We ran optB86b-vdW on Bi substituting for Sr in SrO2 (Cmcm) (1 in 12) and found that its calculated widest gap near the Fermi level is 0.710 eV and its calculated gap between filled and empty levels is 0.710 eV.

When an arsenic dopant on a selenium site (As_Se) (site 2 of 5) in Sn4S3Se5 (P3m1) (1 out of 15) is calculated with DSH (remark: doubtful: a missing or small moment may come from starting with too little spin, or none), the calculated widest gap near the Fermi level is 0.764 eV, the net spin moment of the cell is 0.000 μB and the largest spin moment on one atom is 0.000 μB.

We ran r2SCAN+rVV10 on W2CrSe4Te2 (P3m1) (remark: not the ground state; doubtful) and found that its calculated widest gap near the Fermi level is 0.727 eV and its calculated gap between filled and empty levels is 0.727 eV.

We ran HSE06 on a mercury dopant on a zinc site (Hg_Zn) (site 2 of 2) in Zn3Ta2O8 (C2/c) (1 out of 6) and found that its calculated widest gap near the Fermi level is 4.555 eV and its calculated gap between filled and empty levels is 4.555 eV. When undoped Zn3Ta2O8 (C2/c) is measured, the band gap is 4.5 eV (powder, UV-Vis diffuse reflectance).

When In4Te2SeS (R3m) is calculated with r2SCANh, the calculated widest gap near the Fermi level is 1.024 eV and the calculated gap between filled and empty levels is 1.024 eV.

When neutral antisite potassium on the calcium sublattice (K_Ca) in K2CaSnO4 (P2/m) (32-atom host supercell) is calculated with r2SCANh, the calculated widest gap near the Fermi level is 2.967 eV, the calculated gap between filled and empty levels is 0.290 eV, the net spin moment of the cell is 1 μB and the largest spin moment on one atom is 0.206 μB.

We ran HSE06 on Rb2AgCoCl6 (Fm-3m) and found that its calculated widest gap near the Fermi level is 2.337 eV and its calculated gap between filled and empty levels is 2.337 eV.

We ran r2SCAN50 on WMo3S6Te2 (Pm) and found that its calculated widest gap near the Fermi level is 3.352 eV and its calculated gap between filled and empty levels is 3.352 eV.

We ran HSE06 on manganese gallium selenide (I-4) and found that its calculated widest gap near the Fermi level is 2.459 eV, its calculated gap between filled and empty levels is 2.459 eV and its largest spin moment on one atom is 4.556 μB. When it is measured, the band gap is 2.67 eV (defective chalcopyrite, single crystal, 0 K, temperature-dependent optical absorption) and the ordered moment is 4.8 μB (for Mn, neutron powder diffraction at 4.2 and 3 K).

When a neutral titanium monovacancy (V_Ti) in YTiNO2 (I212121) (40-atom host supercell) is calculated with HISS (remark: doubtful), the calculated widest gap near the Fermi level is 1.984 eV.

When Ga substituting for Cd (site 2 of 3) in Mg3Cd3SSe5 (Cm) (1 in 9) is calculated with r²SCAN, the calculated widest gap near the Fermi level is 1.903 eV and the calculated gap between filled and empty levels is 0.000 eV.

When Cd substituting for Li (site 2 of 2) in Li2ScRhO4 (P2/m) (1 in 8) is calculated with HSE06, the calculated widest gap near the Fermi level is 2.242 eV, the calculated gap between filled and empty levels is 0.000 eV, the net spin moment of the cell is 1 μB and the largest spin moment on one atom is 0.184 μB.